Simulation summary

| Formula | Space group | Case | Functional | Remark | Result | expt. |
|---|---|---|---|---|---|---|
| Cu2CdSnTe4 | I-42m | -1.5% uniaxial strain along [100] | r2SCAN | - | length of lattice vector c 12.45 angstrom; density 5.980 g/cm³; average nearest-neighbor distance 2.641 angstrom; minimum first-shell distance around Te 2.582 angstrom; first-shell Te bond distance (max.) 2.837 angstrom; average lateral strain 0.572 % | unstrained Cu2CdSnTe4 (stannite, I-42m): a = 6.198, c = 12.256 Å (300 K); unstrained Cu2CdSnTe4 (tetragonal, I-42m): density 6.1318 g/cm³ (calculated from lattice parameters, X-ray diffraction) |
| Pd5Au2Cu | I4/mmm | +1.5% uniaxial strain along [100] | r2SCAN | - | length of lattice vector c 7.928 angstrom; density 13.42 g/cm³; average nearest-neighbor distance 2.758 angstrom; minimum first-shell distance around Cu 2.758 angstrom; first-shell Cu bond distance (max.) 2.799 angstrom; average lateral strain -0.548 % | - |
| C14H8Se2 | P21/c | - | r2SCAN+D3(BJ) | doubtful: two programs disagree under rVV10 | length of lattice vector c 8.152 angstrom | a = 12.037, b = 6.025, c = 8.42 Å (on the paper's own axes) |
| α-cristobalite GeO2 | P41212 | -2% uniaxial strain along [100] | HSE06 | - | length of lattice vector c 7.241 angstrom; density 3.768 g/cm³; average nearest-neighbor distance 1.736 angstrom; minimum first-shell distance around Ge 1.735 angstrom; first-shell Ge bond distance (max.) 1.738 angstrom; average lateral strain 0.207 % | unstrained GeO2 (α): density 6.239 g/cm³; unstrained GeO2 (α-cristobalite type, P41212): a = 4.99, c = 7.06 Å |